Q: What does PBE give for PdSnF6 (R-3)?
A: The net magnetic moment is 0.00 μB per atom.

Measurements on Fe0.5Pd0.5 (alloy, Fm-3m) find a saturation moment per atom of 1.604 μB.
Task: estimate the r2SCAN result for FePd (R-3m).
Answer: net magnetic moment 1.69 μB per atom

Task: estimate the HSEsol result for TlSe-type TlInTe2.
Answer: net magnetic moment 0.00 μB per atom

Q: What does r²SCAN+U+rVV10 give for Tl3CrBrCl4 (C2/c)?
A: The net magnetic moment is 0.00 μB per atom.